FeLaN<sub>2</sub> in P3<sub>1</sub>21, double counting: following, kelvin: 1200 / PBEsol+DMFT at 1200 K / magnetic ions' share of the states at the poorer edge of the gap by DMFT, taken as 0 if there is no gap or a wide band sets it: 42 %
S<sub>2</sub>O<sub>2</sub>Cl<sub>5</sub> in P1 / r2SCAN+D4 / density: 1.99 g/cm³ / energy above competing phases: 129 meV/atom
W<sub>2</sub>Sr<sub>2</sub>Cs<sub>2</sub>O<sub>9</sub> in P-3m1 / r2SCAN / volume: 15 Å³/atom
BiAs<sub>2</sub>Te<sub>3</sub>I<sub>3</sub> in C2/m / r2SCAN+rVV10 / volume: 38 Å³/atom
NaGaS2 in I222 / r2SCAN+rVV10 / calculated band gap: 3.5 eV
disilicon dinitride oxide in C2/c, spin-unpolarized / r2SCAN / calculated band gap: 5.8 eV
FeBaO<sub>2</sub> in C2/c / r2SCAN+U (remark: the magnetic order is undecided) / largest atomic moment: 3.27 μB / magnetisation: 0.23 T / lead of parallel spins over the best other order: -46 meV per magnetic atom
CoK<sub>2</sub>Br<sub>4</sub> in P2<sub>1</sub>/m / r2SCAN / formation energy: -1.4 eV/atom
Fe<sub>8</sub>As in I4/mmm / r2SCAN / net magnetic moment: 2.4 μB/atom
ThLi<sub>2</sub>Se<sub>3</sub> in R3 / rev-vdW-DF2 / volume: 26 Å³/atom
AuSBr<sub>7</sub> in Cm / r2SCAN+rVV10 / net magnetic moment: 0.0 μB/atom
MnRbSbSe<sub>3</sub> in Cmc2<sub>1</sub> / r2SCAN+rVV10 / net magnetic moment: 0.0 μB/atom
Ag<sub>2</sub>Ba<sub>3</sub>C<sub>6</sub>S<sub>4</sub> in R-3m / HSE06 / calculated band gap: 0.1 eV
matlockite-type barium bromide fluoride in P4/nmm / PBE0 / calculated band gap: 6.8 eV; vs experimental value: optical gap = 7.6 eV (excitation spectrum threshold)
NiFeSi<sub>2</sub> in R3 / r2SCAN (remark: the magnetic order is undecided) / net magnetic moment: 0.0 μB/atom
TiRbH<sub>4</sub> in P-4m2 / r2SCAN / net magnetic moment: 0.0 μB/atom